First-principles data

Compound & Space group & Case & expt. & Theory & Remark & Result \\
\hline
monoclinic CdCu$_{2}$SiSe$_{3}$Te & Cm, #8 & - & - & hybrid DFT (HSE06) & - & unit cell dimension a 8.317 Å; b-axis length 8.247 Å; unit-cell parameter c 6.927 Å; ρ 5.456 g/cm³; mean distance to the closest neighbouring atom 2.410 Å; interaxial angle β in the conventional cell 125.9 deg \\
rhombohedral AuCaH$_{3}$ & R3m, #160 & - & - & SG4 & without LO-TO splitting & ω$_{max}$(Γ) 1705 cm-1 \\
tetragonal ZnSrBa$_{2}$ & P4mm, #99 & - & - & DFT-PBEsol & - & lowest q = 0 optical phonon frequency ν$_{opt}$ (minus sign if imaginary) 34.92 cm-1; basal-plane ρ$_{e}$-ph at 300 K 65.67 μΩ·cm; ρ$_{ph}$(300 K) along c 73.02 μΩ·cm; e-ph coupling constant 0.582; electron mean free path at 300 K 2.982 nm \\
monoclinic ZnLiKTe$_{2}$ & Cm, #8 & - & - & hybrid DFT (HSE06) & - & calculated E$_{g}$ 1.68 eV \\
orthorhombic PtSnS$_{4}$ & Imma, #74 & - & - & DFT-PBEsol & without LO-TO splitting & ω$_{max}$(Γ) 339 cm-1 \\
HfZr4Au & P4/mmm & - & - & hybrid DFT (HSE06) & - & DOS within ~0.4 eV of E$_{F}$ 0.867 states/eV per atom; largest normal-mode wavenumber at the simulation cell's Brillouin-zone center 207.5 cm-1 \\
orthorhombic SnSi$_{5}$ & Imm2, #44 & - & - & DFT-PBEsol & doubtful: the gap is so narrow that the bands may be inverted & m$_{e}$* 0.26 m0 \\
Sr2Cu3Ge & R-3m & - & - & hybrid DFT (HSE06) & - & V/N 20.6 Å³/atom \\
hexagonal NaGeAs & P6$_{3}$mc, #186 & on the lattice of NaGeP & - & r²SCAN+D3(BJ) & - & calculated direct band gap 1.750 eV \\
MoAl & P4/mmm & - & - & hybrid DFT (HSE06) & - & calculated E$_{g}$ 0.00 eV \\
orthorhombic NbW$_{2}$ & Cmcm, #63 & - & - & hybrid DFT (HSE06) & - & calculated E$_{g}$ 0.00 eV \\
trigonal AcF$_{2}$I & P$\bar{3}$m1, #164 & -2.4% uniaxial strain along [1-100] & - & MACE-MPA-0+D3(BJ) (machine-learned potential) & without LO-TO splitting & ω$_{max}$(Γ) 348 cm-1 \\
Nb3V2Cr & Cmmm & +3.6% biaxial strain in the (001) plane, other dimensions held & - & LAK & - & DOS within ~0.2 eV of E$_{F}$ 1.425 states/eV per atom \\
rhombohedral Zn$_{3}$Ba$_{3}$SbAs$_{2}$H$_{3}$ & R3, #146 & - & - & hybrid DFT (HSE06) & - & calculated direct band gap 1.964 eV \\
BaCdO2 & R-3m & - & - & hybrid DFT (HSE06) & - & m$_{e}$* 0.29 m0 \\
cubic PbSiO$_{3}$ & Pm$\bar{3}$m, #221 & -3% biaxial strain in the (001) plane & - & DFT (r2SCAN) & - & calculated direct band gap 3.250 eV \\
monoclinic BiSrF$_{5}$ & C2/c, #15 & - & - & SOGGA & - & formation energy per atom -3.06 eV per atom \\
monoclinic AsPTe$_{3}$ & P2/m, #10 & - & - & HSE12s & - & calculated E$_{g}$ 0.31 eV \\
Ti3PtS3Se5 & P3m1 & - & - & DFT (LDA) & doubtful: it includes the strain energy of another functional's geometry & formation energy per atom -1.12 eV per atom \\
Y3AgZn2 & P4/mmm & - & - & DFT-PBEsol & - & V/N 22.1 Å³/atom \\
orthorhombic Al$_{2}$O$_{3}$ & Cmc2$_{1}$, #36 & +2% biaxial strain in the (001) plane & unstrained Al2O3 (R-3c): volume 8.50 Å³/atom (diffraction) & DFT-PBEsol & - & V/N 13.7 Å³/atom \\
SrAg2SiS4 & I222 & - & SrAg2SiS4 (tetragonal, I-42m): density 4.379 g/cm³ (X-ray density) & DFT-PBEsol & - & ρ 4.513 g/cm³; mean distance to the closest neighbouring atom 2.342 Å; unit cell dimension a 6.666 Å; b-axis length 6.705 Å; unit-cell parameter c 7.569 Å; avg. NN distance at the Si site (4 neighbors) 2.135 Å \\
rhombohedral TlAgNa$_{2}$Br$_{6}$ & R3, #146 & - & - & GAM & doubtful & hole effective mass (harmonic mean over directions) 2.097 m0 \\
Pt3Mg & Pm-3m & - & - & DFT (r2SCAN) & doubtful & DOS within ~0.2 eV of E$_{F}$ 0.927 states/eV per atom; average v$_{F}$ 4.173 10⁵ m/s \\